First-principles data

formula	space group	experiment	method	result
orthorhombic AlY<sub>2</sub>Ge<sub>2</sub>	Immm, no. 71	-	LDA	volume 20.2 Å³ per atom
monoclinic Pt<sub>3</sub>Tl<sub>2</sub>SeS<sub>3</sub>	Pm, no. 6	-	r2SCAN+rVV10	shear modulus 15 GPa; Young's modulus 43 GPa
tetragonal Fe<sub>2</sub>ScGe<sub>2</sub>	I4/mmm, no. 139	-	PBE	volume 15.3 Å³ per atom
orthorhombic AcLuS<sub>3</sub>	Cmcm, no. 63	-	r2SCAN+rVV10	mass that the first step gives off as S 6.4 %
orthorhombic VBi<sub>2</sub>O<sub>5</sub>	Cmc2<sub>1</sub>, no. 36	-	r²SCAN	calculated band gap 0.25 eV
spinel manganese chromite	-	volume 10.72 Å³/atom (diffraction)	r²SCAN	volume 10.6 Å³ per atom
monoclinic Ni<sub>3</sub>B<sub>2</sub>	C2/c, no. 15	-	r²SCAN	formation energy -0.24 eV per atom
rhombohedral Li<sub>4</sub>B<sub>12</sub>H<sub>12</sub>Cl<sub>2</sub>	R-3, no. 148	-	r2SCAN+rVV10	volume 10.6 Å³ per atom